Computed values

Co$_3$Sn$_3$Ge$_3$IrTe$_6$ (#148) by r2SCAN meta-GGA -> formation enthalpy -0.23 eV/atom
Ga$_6$W$_8$Mo$_3$Te$_5$Se$_6$S$_{17}$ (#143) by r2SCAN+rVV10 -> formation enthalpy -0.73 eV/atom
ZrTaCN (#129) by r2SCAN meta-GGA -> formation enthalpy -1.28 eV/atom
Sc$_4$N$_3$ (#12) by r2SCAN meta-GGA -> formation enthalpy -1.88 eV/atom
Cs4Ru(CN)6 (C2/m) by r2SCAN+rVV10 -> formation enthalpy -0.42 eV/atom
KTaO3 (Pm-3m) by r2SCAN meta-GGA -> formation enthalpy -2.94 eV/atom [observed: formation enthalpy = -1408 kJ/mol (perovskite, powder, calorimetry)]
AsSe$_2$ (#164) by rev-vdW-DF2 -> formation enthalpy -0.01 eV/atom
CeV$_4$O$_{12}$ (#142) by r2SCAN meta-GGA -> formation enthalpy -2.71 eV/atom
ScTeS (#71) by r2SCAN meta-GGA -> formation enthalpy -1.45 eV/atom
V$_5$C$_4$ (#87) by DFT (PBEsol) -> formation enthalpy -0.60 eV/atom
CuNiMn$_2$O$_6$ (#1) by r2SCAN+U -> formation enthalpy -1.53 eV/atom
KZnCrO$_4$F (#2) by r2SCAN meta-GGA -> formation enthalpy -2.11 eV/atom
KAgF$_3$ (#62) by HSE06 hybrid DFT -> formation enthalpy -1.90 eV/atom
Zr$_4$Mo (#87) by r2SCAN meta-GGA -> formation enthalpy 0.00 eV/atom
Sc3AsSe (P21/m) by r2SCAN meta-GGA -> formation enthalpy -1.34 eV/atom
Cu$_3$HfTa$_3$O$_{11}$ (#15) by r2SCAN+U -> formation enthalpy -2.62 eV/atom
BaPbNbVO$_6$ (#216) by r2SCAN meta-GGA -> formation enthalpy -2.67 eV/atom
Li$_2$Y$_6$N$_7$ (#166) by r2SCAN meta-GGA -> formation enthalpy -1.60 eV/atom
YTiN$_2$ (#166) by r2SCAN meta-GGA -> formation enthalpy -1.83 eV/atom
Mg$_2$Zn$_2$N$_2$IBr (#61) by r2SCAN+rVV10 -> formation enthalpy -0.78 eV/atom
KLiNb$_2$Se$_4$ (#164) by r2SCAN+rVV10 -> formation enthalpy -1.22 eV/atom
Mo$_2$O$_3$ (#206) by r2SCAN+U -> formation enthalpy -1.84 eV/atom
CaPo (#194) by r2SCAN+rVV10 -> formation enthalpy -1.62 eV/atom
Ra$_2$Pb (#62) by HSE06 hybrid DFT -> formation enthalpy -0.52 eV/atom
K$_3$NaMg$_2$Si$_2$O$_8$ (#81) by r2SCAN+rVV10 -> formation enthalpy -2.69 eV/atom
CsAlBi$_4$ (#62) by r2SCAN+rVV10 -> formation enthalpy -0.23 eV/atom
V$_5$Ga$_2$C$_3$ (#166) by r2SCAN meta-GGA -> formation enthalpy -0.60 eV/atom
Fe$_3$NiPbSb$_{12}$ (#148), no spin by r2SCAN meta-GGA -> formation enthalpy 0.03 eV/atom
BaCa$_2$ (#139) by r2SCAN meta-GGA -> formation enthalpy 0.03 eV/atom
Zr$_3$SiC$_2$ (#194), no spin by r2SCAN meta-GGA -> formation enthalpy -0.92 eV/atom
BaPdF$_4$ (#131) by r2SCAN+rVV10 -> formation enthalpy -2.78 eV/atom
Ti$_3$NbN$_4$ (#166) by r2SCAN meta-GGA -> formation enthalpy -1.80 eV/atom